Computed values

Sc2GeI2 (space group R-3m, No. 166) by HSE06+D3(BJ) => calculated band gap 0.42 eV
VSe (space group Cmcm, No. 63) by DFT-r2SCAN => magnetic moment 0.00 μB per atom
Ba2GeO4 (space group P21/c) by DFT-r2SCAN => volume 17.0 Å³ per atom
LiAgGa2Se4 (space group I-4, No. 82) by MACE-MPA-0 (machine-learned potential) => volume 25.0 Å³ per atom
C10H6Se2 (space group P-1), +1% biaxial strain in the (001) plane by HSEsol => calculated band gap 3.09 eV
RbCdCO3F (space group P-6m2, No. 187) by DFT-PBEsol => electron effective mass 0.39 electron masses
orthorhombic perovskite MgTiO3 (space group Pnma) by DFT-HSE06 => volume 9.8 Å³ per atom; vs experimental value: MgTiO3 (R-3): volume 10.25 Å³/atom (diffraction)
SrAg4Ge3 (space group P4/mmm) by HSE12s+SOC => volume 21.0 Å³ per atom
MnZn6 (space group Cmmm, No. 65) by DFT (LDA) => density of states within about 0.4 eV of the Fermi level 0.506 states/eV per atom, spin polarisation near the Fermi level -33.43 %, largest spin moment on one atom 2.582 μB
HfTiCoIn (space group P4mm) by PET-OMat-S (machine-learned potential) => volume 17.5 Å³ per atom
Sc3Fe2Ru6Ni (space group R-3m, No. 166) by PET-OMat-S (machine-learned potential) => elastic constant C44 39.03 GPa, Poisson's ratio (Hill average) 0.390, longitudinal speed of sound in a polycrystal 5.307 km/s, transverse speed of sound in a polycrystal 2.257 km/s, elastic Debye temperature 304.6 K
CN6O (space group Pnma, No. 62) by rev-vdW-DF2 => volume 13.2 Å³ per atom; vs experimental value: volume 13.58 Å³/atom (150 K, diffraction)